Computed values

Task: estimate the EV93 result for Al4Ga3InN8 (space group P3m1) (+2.25% [0001] uniaxial strain, lateral dimensions fixed).
Answer: CBM effective mass 0.31 m_0

Q: What does MACE-MPA-0 (machine-learned potential) give for lanthanum orthoarsenate (space group I4_1/amd) (lattice parameters set to LaVO4 values)?
A: The shear modulus (VRH average) is 35.73 GPa, the VRH Young's modulus is 95.98 GPa, the C11 is 162.9 GPa, the C12 is 36.44 GPa, the C13 is 77.19 GPa and the C33 is 253.8 GPa.

Q: What does r2SCAN give for cubic CaSiO3 perovskite (space group Pm-3m)?
A: The bulk modulus is 244 GPa.
When it is measured, the bulk modulus is 232 GPa (perovskite, X-ray diffraction compression).

Q: What does PBEsol give for MnCo3 (space group P63/mmc) (-2% biaxial strain in the (0001) plane)?
A: The magnetic moment per atom is 0.46 Bohr magnetons per atom.
As measured, unstrained Co0.75Mn0.25 (alloy, Fm-3m) has a saturation moment per atom of 0.5 μB (magnetisation).

Task: estimate the HSE06 result for Be2Mg3Se4Te (space group Imm2).
Answer: cell volume per atom 23.3 A^3/atom

Q: What does r2SCAN give for BiPb4Nb4Sb3 (space group I4mm)?
A: The cell volume per atom is 23.6 A^3/atom.

Task: estimate the HSE06 result for AlCu5Mn (space group P4/mmm) (remark: not the ground state).
Answer: calculated bandgap energy 0.00 eV

Q: What does PET-OMat-S (machine-learned potential) give for a 2D form of Sn2HfS6 (under an in-plane biaxial strain of +2.4%)?
A: The strain energy Es is 11.00 meV atom⁻¹ and the average in-plane stress (tensile positive) is 1.775 N/m.